Simulation summary

Within vdW-DF-C09, TiSiC2(11-20) surface (P3m1) (slab thickness = 4.8 Å) is found to have a calculated band gap of 0.0 eV. Al4ZrBaSi2Ge2 (P2/m) was studied in vdW-DF-C09, where its volume equals 21 Å³/atom. CoIrGeSi(1 0 0) surface (P21) (slab thickness = 18.4 Å) was studied in LDA (remark: doubtful: it includes the strain energy of another functional's geometry), where its surface energy equals 2.0 J/m2. C54 titanium disilicide(0 1 0) surface (slab thickness = 10.2 Å) was studied in PBE, where its density of states within about 0.2 eV of the Fermi level equals 0.535 states/eV per atom. Within vdW-DF-cx, the (11-20) surface of Ga2NP (R3m) (5.3 Å film) (remark: doubtful: it includes the strain energy of another functional's geometry) is found to have a surface energy of 0.9 J/m2. Within EAM (force field), Mo2WTa2 (C2/m) (remark: without LO-TO splitting) is found to have a top optical phonon of 241 cm-1. Within RPBE, the neutral Zn vacancy (V_Zn) in AlGa3Zn2O8 (R-3m) (28-site supercell, all Δμ = 0 relative to the elemental phases) (remark: doubtful: it includes the strain energy of another functional's geometry) is found to have a defect formation energy of 6.1 eV. C-site P (P_C) (site 1 of 2) in 4H-silicon carbide (1 out of 16) was studied in PBE (remark: doubtful), where its substitution energy equals 2.7 eV. HfCoNiSi2 (I-4m2) was studied in PBEsol, where its energy of formation equals -0.8 eV/atom. Ba3CdFe2O6 (C2/m) was studied in vdW-DF-cx, where its volume equals 16 Å³/atom. Within PET-MAD-S 1.6+D3(BJ) (machine-learned potential), a 2D sheet of MoSSe (P-3m1) (number of layers: 2) is found to have a cleavage energy of 0.5 J/m2. Within PBE, Zn-site In (In_Zn) (site 1 of 2) in Zn2CdO3 (P3m1) (1 out of 8) is found to have a substitution energy of 0.0 eV. Within r2SCAN+rVV10, Nb2Cr2CN (P21/m) is found to have a density of states within about 0.4 eV of the Fermi level of 0.422 states/eV per atom. Neutral H in an interstitial position (H_i) in In4As3Sb (Cm) (32-site supercell, all Δμ = 0 relative to the elemental phases) was studied in PET-OMat-S (machine-learned potential), where its defect formation energy equals 0.8 eV. Within MACE-MPA-0 (machine-learned potential), ZnSnO3 (zinc metastannate) (C2/m) is found to have a volume of 13 Å³/atom. Within PBEsol, Li8SiGeO8 (Amm2) is found to have a mean electron mass of 0.64 m_e. Within r²SCAN, Ga4YLi (P-6m2) is found to have a density of states within about 0.4 eV of the Fermi level of 0.097 states/eV per atom. Ti2ZrN3(10-10) surface (P-3m1) (slab thickness = 10.7 Å) was studied in PBE, where its surface energy equals 2.5 J/m2. Within PBE, a neutral Nb vacancy in Li2TaNbO6 (R3) (40-atom cell, from the pure elements) is found to have a defect formation energy of 17.1 eV. Within PET-OMat-S (machine-learned potential), Al2GaIn2As5 (R3m) is found to have a volume of 26 Å³/atom. Within revPBE+D3, cristobalite-type germanium dioxide (P41212) is found to have a calculated band gap of 3.1 eV. Measurements on GeO2 (rutile, P42/mnm) find an optical gap of 5.35 eV (direct-allowed transition). Within PBE, PdPtFe2 (Pmmm) is found to have a net moment of 1.6 μB/atom. Within PBEsol, O-site F (F_O) in anti-CdCl2-type cesium oxide (biaxial ε_∥ = +2% on (0001), 8.33% F) (remark: doubtful: the moment doesn't fit the electron count, so bands are partly filled on this k-mesh) is found to have a net spin moment of the cell of 0.751 μB and a largest spin moment on one atom of 0.002 μB. Within WC, Ru3W (P63/mmc) is found to have a density of states within about 0.2 eV of the Fermi level of 1.018 states/eV per atom. Within r²SCAN, InLi (Pm-3m) is found to have a volume of 19 Å³/atom. As measured, InLi (Fd-3m) has a volume of 19.53 Å³/atom (diffraction). Within PBEsol, BiSrO2I(1 0 0) surface (Cmcm) (slab thickness = 8.8 Å) is found to have a surface energy of 0.9 J/m2. Within r²SCAN, IrNiGeSi (Pmm2) is found to have a density of states within about 0.4 eV of the Fermi level of 0.281 states/eV per atom. A 2D sheet of CuI (copper(I) iodide) (P3m1) (number of layers: 2) was studied in PBEsol+D3(BJ), where its ionization energy equals 4.7 eV. As measured, CuI (F-43m) has an ionisation energy of 6 eV (photoemission threshold). Within r²SCAN, N-site O (O_N) (next to 1 C, 3 Hf, 1 N and 3 Zr) in Zr3HfCN3 (P3m1) (8.33% O doping) is found to have a density of states within about 0.4 eV of the Fermi level of 0.231 states/eV per atom. A 2D sheet of BiSb3Te6 (Cm) (layer number N = 1) was studied in PBE+D3(BJ), where its cleavage energy equals 0.7 J/m2. Within PBEsol, Sn8AuPt (C222) is found to have an energy of formation of -0.2 eV/atom. Within PBEsol, SnGeSTe(0 1 0) surface (Cm) (slab thickness = 4.2 Å) is found to have a calculated smallest direct gap of 1.302 eV.